body-centered cubic sulfur hexafluoride
functional: LDA
remark: doubtful: the pseudopotential, basis or grid may have caused an error
volume: 12.4 Å³ per atom
expt.: SF6 (C2/m): volume 12.64 Å³/atom (diffraction)

Ge6SiC (P3m1), -1.2% biaxial strain in the (0001) plane
functional: GFN1-xTB (tight binding)
volume: 20.9 Å³ per atom

Sn₄AgAuNi₂ (P2/m, #10)
functional: BEEF-vdW
volume: 20.9 Å³ per atom

Bi₂SnHg (P4/mmm, #123)
functional: PET-OMat-S (machine-learned potential)
volume: 30.4 Å³ per atom

Al₂CuMo (P4/mmm, #123), -1.2% biaxial strain in the (100) plane
functional: PET-MAD-S 1.6 (machine-learned potential)
volume: 13.6 Å³ per atom

CdCo (P6/mmm, #191), spins parallel
functional: r²SCAN
volume: 17.5 Å³ per atom

L10 FeNi, +1.5% uniaxial strain along [110]
functional: PBEsol
volume: 10.8 Å³ per atom
expt.: unstrained FeNi (P4/mmm): volume 11.49 Å³/atom (diffraction)

C₄H₇BrINSe₂ (Cc, #9)
functional: r²SCAN
volume: 15.4 Å³ per atom

ordered PbSnSe₀.₅Te₁.₅ (C2/m, #12)
functional: MACE-MPA-0 (machine-learned potential)
volume: 32.8 Å³ per atom

ZnAuLa (Pnma, #62)
functional: PBEsol
volume: 21.9 Å³ per atom

Al₄SiO₄ (Cmc2₁, #36)
functional: HSE06
volume: 15.5 Å³ per atom

HfPdCoGa (F-43m)
functional: r²SCAN
volume: 15.2 Å³ per atom

RbAgHgS2 (I-4m2)
functional: HSE06
volume: 26.1 Å³ per atom

Pt₃CoIr₄Sr₈ (R3m, #160)
functional: SevenNet-0 (machine-learned potential)
volume: 34.8 Å³ per atom

C₃H₅AuClN (P2₁/m, #11), at 2 GPa
functional: rVV10
volume: 10.9 Å³ per atom

CuSiP₂ (I4̄2d, #122)
functional: PET-OMAD-S (machine-learned potential)
volume: 17.5 Å³ per atom

Ni₇Co (I4/mmm, #139)
functional: PBEsol
volume: 10.4 Å³ per atom

In6GaAsP2Sb4 (Cm)
functional: PET-MAD-S 1.6 (machine-learned potential)
volume: 30.2 Å³ per atom

TaW3Cu2 (Cmmm), +1.5% uniaxial strain along [010]
functional: PBEsol
volume: 14.8 Å³ per atom

C₁₄H₈Hg₂I₄S₆ (P1̄, #2)
functional: PET-OMat-S+D3(BJ) (machine-learned potential)
volume: 17.7 Å³ per atom
expt.: volume 17.91 Å³/atom (100 K, diffraction)

Ga₃CuAgNi₃ (Pmm2, #25), -0.75% biaxial strain in the (100) plane
functional: PET-MAD-S 1.6 (machine-learned potential)
volume: 12.9 Å³ per atom

In₃BN₂P₂ (P3m1, #156)
functional: AM05
volume: 17.1 Å³ per atom

Ga₂CdMgBa (F222, #22)
functional: PBEsol
volume: 24.5 Å³ per atom

Mo₈W₂Ta (C2/m, #12)
functional: r2SCAN+rVV10
volume: 15.8 Å³ per atom

SnIn₂C (P6₃/mmc, #194)
functional: PET-OMAD-S (machine-learned potential)
volume: 19.8 Å³ per atom

InAg₂CuLa₄ (R3̄m, #166)
functional: SOGGA
volume: 25.9 Å³ per atom

CdPrCsSe₃ (Cmcm, #63)
functional: PBEsol
volume: 31.9 Å³ per atom
expt.: volume 32.43 Å³/atom (153 K, diffraction)

Rb₃TeO₃F₃ (R3, #146)
functional: GAM
volume: 19.8 Å³ per atom

Y2PdCu3Ga4 (P-4m2)
functional: r2SCAN+rVV10
volume: 16.9 Å³ per atom

ZnAu₅Ag₄ (P2/m, #10), +0.5% uniaxial strain along [100]
functional: r²SCAN
volume: 17.1 Å³ per atom

Ag₃Ca₃AsP₂ (P6̄, #174)
functional: LDA
volume: 19.1 Å³ per atom

Cu₅Ge (R32, #155), +0.75% uniaxial strain along [11-20]
functional: PET-OMat-S (machine-learned potential)
volume: 12.4 Å³ per atom